Simulation summary

1. MgZnSSe (space group P3m1), (11-20) surface, 4.0 Å film: HSE06@PBE EA 3.04 eV
2. rhombohedral GeSe, (112̄0) slab, slab thickness = 15.7 Å: HSE06@PBE EA 4.02 eV [lab value: GeSe (Pnma): electron affinity 4.27 eV (ionisation energy less the band gap)]
3. InGaAlP₃ (space group Cm), (010) slab, slab thickness = 4.0 Å: PBE EA 3.65 eV
4. monoclinic Ga₂O₃, (100) slab, slab thickness = 6.1 Å: WC EA 5.33 eV [lab value: electron affinity 4 eV (single crystal, (100) face, photoemission spectroscopy)]
5. InAl₂N₂P (space group P3m1), (112̄0) slab, slab thickness = 3.5 Å: r²SCAN EA 3.56 eV
6. monoclinic LaTaO4 (space group P21/c), (001) surface, 11.4 Å film: PBEsol EA 1.76 eV
7. MgO (space group Fm3̄m), (001) slab, slab thickness = 10.5 Å: PBEsol EA 1.59 eV [lab value: MgO (rocksalt, Fm-3m): electron affinity 0.85 eV (300 K)]
8. rock-salt NaBr (space group Fm-3m), (110) surface, 4.2 Å film: AM05 EA 1.63 eV [lab value: NaBr (Fm-3m): electron affinity 0.4 eV (experimental parameter quoted from the review by Poole et al.)]
9. berndtite (SnS₂) (space group P3̄m1), sheet, number of layers: 2: r2SCAN+D3(BJ) EA 5.21 eV [lab value: SnS2 (P-3m1): electron affinity 4.16 eV (single crystal, 300 K, slight surface contamination, possible band bending, XPS and IPES)]
10. HfSnS₄ (space group Pc), (010) slab, slab thickness = 18.9 Å: PBE0@PBE EA 4.96 eV
11. FeCl₃ (space group P312), sheet, number of layers: 2: rev-vdW-DF2 EA 6.99 eV
12. AgBiAsI (space group R3m), (11-20) surface, 8.3 Å film: PBE+D3(BJ) (remark: doubtful: the cells may differ in a second way, such as a distortion that only some of them made, so their differences needn't come from the stated change) EA 4.43 eV
13. columbite TiO₂, (001) slab, slab thickness = 4.9 Å: PBE EA 4.49 eV [lab value: TiO2 (rutile, P42/mnm): electron affinity 4 eV]
14. Hf₂S₃Se (space group Cm), sheet, number of layers: 3: PBE0@PBE EA 4.45 eV
15. CdBe₄S₃Se₂ (space group R3m), (112̄0) slab, slab thickness = 7.2 Å: PBEsol EA 3.30 eV
16. GaCl2 (space group Pnna), (001) surface, 9.5 Å film: HSE06@PBE EA 2.76 eV